Task: estimate the PBE0@PBE result for a two-dimensional structure of BiSb$_{3}$Se$_{2}$Te$_{4}$ (space group Cm) (layer count 2) (remark: doubtful).
Answer: ionization potential 5.17 eV

Task: estimate the LDA result for a sheet of Zr2Sn2SeS7.
Answer: ionization potential 6.65 eV

Q: What does r²SCAN give for the (11$\bar{2}$0) Li$_{4}$CdP$_{2}$ surface (space group R$\bar{3}$m) (film thickness 4.4 Å)?
A: The ionization potential is 3.92 eV.

Q: What does PBE0@PBE give for the (110) MgCdSe$_{2}$ surface (space group I$\bar{4}$2d) (film thickness 4.2 Å)?
A: The ionization potential is 7.07 eV.

Q: What does PBEsol give for the (10-10) surface of wurtzite InSb (space group P63mc) (4.0 Å film)?
A: The ionization potential is 4.85 eV.
In experiments on InSb (F-43m), the ionisation energy is 4.77 eV (photothreshold).

Task: estimate the HSE06 result for the (11$\bar{2}$0) Li$_{2}$ClBr surface (space group P3m1) (film thickness 8.0 Å).
Answer: ionization potential 8.13 eV

Q: What does LDA give for the (11$\bar{2}$0) h-magnesium oxide surface (film thickness 3.5 Å)?
A: The ionization potential is 5.72 eV.
In experiments on MgO (Fm-3m), the ionisation energy is 9.1 eV (UPS).

Task: estimate the HSE06@PBE result for the (11$\bar{2}$0) magnesium silicon nitride surface (space group R3m) (film thickness 7.7 Å).
Answer: ionization potential 5.70 eV

Task: estimate the LDA result for a two-dimensional structure of PbGeS$_{2}$.
Answer: ionization potential 4.47 eV

Q: What does PBE give for the (010) surface of InGaAl2P4 (space group Cm) (7.9 Å film)?
A: The ionization potential is 5.57 eV.

Task: estimate the LDA result for a two-dimensional structure of boron nitride (space group P$\bar{6}$m2) (layer count 2) (remark: doubtful).
Answer: ionization potential 6.26 eV

Q: What does rev-vdW-DF2 give for a sheet of HfSSe (space group P2/m) (2 layers)?
A: The ionization potential is 5.91 eV.

Task: estimate the HSE06 result for a two-dimensional structure of ScBiSb$_{2}$Se$_{3}$Te$_{3}$ (space group Pm) (1-layer-thick film) (remark: doubtful).
Answer: ionization potential 5.80 eV

Task: estimate the optB88-vdW result for a (010) film of MgZnO2 (about 11 Å thick ({10-10} on the underlying hexagonal axes), with Sn for the outermost Mg).
Answer: ionization potential 5.67 eV

Q: What does HSE06 give for the (001) rock-salt cesium bromide surface (space group Fm$\bar{3}$m) (film thickness 7.2 Å)?
A: The ionization potential is 6.39 eV.
Measurements on CsBr (Pm-3m) find an ionisation energy of 7.29 eV (photoelectric threshold).

Q: What does PBEsol give for the (100) SnSiO$_{4}$ surface (space group I$\bar{4}$) (film thickness 5.3 Å)?
A: The ionization potential is 7.73 eV.

Task: estimate the LDA result for the (11-20) surface of wurtzite AgBr (space group P63mc) (4.4 Å film).
Answer: ionization potential 6.08 eV
In the lab, AgBr (Fm-3m) shows an ionisation energy of 6 eV (photoemission threshold).

Q: What does LAK give for the (101) bismuth oxyselenide surface (space group I4/mmm) (film thickness 11.2 Å)?
A: The ionization potential is 4.74 eV.
In experiments on Bi2O2Se (I4/mmm), the ionisation energy is 5.1 eV (n-type, valence band level).

Task: estimate the HSE06@PBE result for a two-dimensional structure of zirconium nitride chloride.
Answer: ionization potential 7.34 eV

Q: What does PBE+D3(BJ) give for the (100) BaCdSbF surface (space group P4/nmm) (film thickness 9.3 Å)?
A: The ionization potential is 3.15 eV.

Q: What does HSE06@PBE give for the (11$\bar{2}$0) GaAlP$_{2}$ surface (space group R3m) (film thickness 3.9 Å)?
A: The ionization potential is 6.28 eV.

Q: What does PBE give for the (010) surface of Ge2BiSbTe5 (space group Cm) (12.3 Å film)?
A: The ionization potential is 4.70 eV.

Q: What does PBEsol give for the (100) Mg$_{3}$H$_{2}$Cl$_{4}$ surface (space group I4/mmm) (film thickness 10.9 Å)?
A: The ionization potential is 7.38 eV.

Task: estimate the LDA result for a sheet of PtSSe (space group P21/m) (1 layer).
Answer: ionization potential 6.08 eV

Q: What does r²SCAN give for the (100) hafnium silicon telluride surface (space group P4/nmm) (film thickness 5.5 Å)?
A: The ionization potential is 4.41 eV.

Task: estimate the PBE0@PBE result for the (100) zirconia surface (space group P4$_{2}$/nmc) (film thickness 14.3 Å).
Answer: ionization potential 7.31 eV

Q: What does LAK give for the (110) surface of Ta2O5 (space group Cmmm) (11.1 Å film)?
A: The ionization potential is 6.83 eV.

Task: estimate the BLYP result for the (11-20) surface of O3-type NaCrS2 (space group R-3m) (7.1 Å film).
Answer: ionization potential 3.76 eV

Task: estimate the HSE06 result for the (0001) beta-tin nitride surface (space group P6$_{3}$/m) (film thickness 3.5 Å).
Answer: ionization potential 6.83 eV
Experiment gives Sn3N4 (Fd-3m) an ionisation energy of 5.9 eV (film).

Q: What does PBE give for the (11-20) surface of In5P3AsSb (space group R3m) (4.3 Å film)?
A: The ionization potential is 5.20 eV.

Q: What does PBEsol give for the (11-20) surface of GaInAsBi (space group R3m) (4.5 Å film)?
A: The ionization potential is 4.64 eV.

Q: What does PBEsol+D3(BJ) give for a (110) film of NaI (about 11 Å thick, with Rb for the outermost Na)?
A: The ionization potential is 4.17 eV.